Simulation summary

Within r2SCAN+U, ferric molybdate [R-3c] is found to have a calculated least direct gap of 3.00 eV. K₃DyAs₂O₈ [P-3m1] was studied in HSE06 hybrid DFT (remark: 4f levels left out), where its calculated least direct gap equals 5.87 eV and its calculated band gap with spin-orbit coupling equals 5.75 eV. Within HSE06 hybrid DFT, orthorhombic germanium monosulfide [Pnma] is found to have a calculated least direct gap of 1.70 eV and a calculated band gap with spin-orbit coupling of 1.68 eV. In experiments on GeS (Pnma), the smallest direct gap is 1.7 eV (single crystal, 20 K, photoreflectance) and the band gap is 1.56 eV (orthorhombic layered alpha-GeS, 300 K, optical absorption). SbAsOSeS [P2₁/c] was studied in r2SCAN+D4, where its calculated least direct gap equals 1.21 eV. CrBaF₆ [R-3m] was studied in HSE06 hybrid DFT, where its calculated least direct gap equals 3.10 eV, its density equals 4.44 g/cm³ and its energy above competing phases equals -66 meV/atom. Within HSE06 hybrid DFT, bismuth copper oxysulfide [P4/nmm] is found to have a calculated least direct gap of 1.55 eV and a calculated band gap with spin-orbit coupling of 0.97 eV. In the lab, it shows a band gap of 1.1 eV (tetragonal ZrCuSiAs type, powder, 300 K, UV-Vis diffuse reflectance). Within HSE06 hybrid DFT, Be₂Cd₅O₇ [C2] is found to have a calculated least direct gap of 1.91 eV. Within HSE06 hybrid DFT, tin(II) sulfide [P2₁3] is found to have a calculated least direct gap of 2.16 eV. Experimentally, SnS (orthorhombic layered Pmcn, Pnma) has a smallest direct gap of 1.29 eV (300 K, polarised photoluminescence). Within HSE06 hybrid DFT, In₂CsSbSe₂ [P-4m2] is found to have a calculated least direct gap of 0.88 eV and a calculated band gap with spin-orbit coupling of 0.70 eV. Li₂Ba₃O₈ [C2/c] was studied in HSE06 hybrid DFT, where its calculated least direct gap equals 4.08 eV and its density equals 4.92 g/cm³. α-quartz SiO2 [P3221] was studied in HSE06 hybrid DFT, where its calculated least direct gap equals 8.15 eV. Experimentally, SiO2 (P42/mnm) has an optical gap of 8.75 eV (single crystal, 290 K, optical absorption threshold). Within HSE06 hybrid DFT, Cs3Al2H3F6 [P63/mmc] is found to have a calculated least direct gap of 6.38 eV. Within HSE06 hybrid DFT, TlInS2 [C2/c] is found to have a calculated least direct gap of 2.44 eV and a density of 5.41 g/cm³. As measured, it has a smallest direct gap of 2.28 eV (monoclinic layered, 300 K, optical measurements). Within HSE06 hybrid DFT, Cs₃P₇ [Cm] is found to have a calculated least direct gap of 2.96 eV and a calculated band gap with spin-orbit coupling of 2.91 eV. As₂Te₂Se [R-3m] was studied in HSE06 hybrid DFT, where its calculated least direct gap equals 0.75 eV. Within HSE06 hybrid DFT, hexagonal perovskite Ta₄Ba₅O₁₅ is found to have a calculated least direct gap of 4.67 eV, a density of 7.96 g/cm³ and an energy above competing phases of -22 meV/atom. GaS [R3m] was studied in HSE06 hybrid DFT, where its calculated least direct gap equals 2.51 eV. Experiment gives GaS (P63/mmc) a smallest direct gap of 2.92 eV (modulated reflectance at room temperature). ScBiO₄ [I4₁md] was studied in HSE06 hybrid DFT, where its calculated least direct gap equals 1.36 eV. Within HSE06 hybrid DFT, CuCa₂SbTe [P6₃/mmc] is found to have a calculated least direct gap of 1.96 eV and a calculated band gap with spin-orbit coupling of 0.51 eV. DyLiO₂ [R-3m] was studied in HSE06 hybrid DFT (remark: 4f levels left out), where its calculated least direct gap equals 6.44 eV. Al₂LiPN₄ [Pmn2₁] was studied in r2SCAN+rVV10, where its calculated least direct gap equals 5.35 eV. Within HSE06 hybrid DFT, skutterudite Ir₂Sn₃Se₃ is found to have a calculated least direct gap of 1.13 eV. Within HSE06 hybrid DFT, NaLi2Sb [Fm-3m] is found to have a calculated least direct gap of 2.44 eV, a calculated band gap with spin-orbit coupling of 1.01 eV, a density of 3.36 g/cm³ and an energy above competing phases of -10 meV/atom. GaInCdS₄ [I-4] was studied in HSE06 hybrid DFT, where its calculated least direct gap equals 2.94 eV and its calculated band gap with spin-orbit coupling equals 2.91 eV. As measured, GaInCdS4 (phase not stated) has a smallest direct gap of 2.85 eV (single crystal, 77 K, optical absorption edge) and a band gap of 2.58 eV (single crystal, 20 K, indirect, optical absorption edge).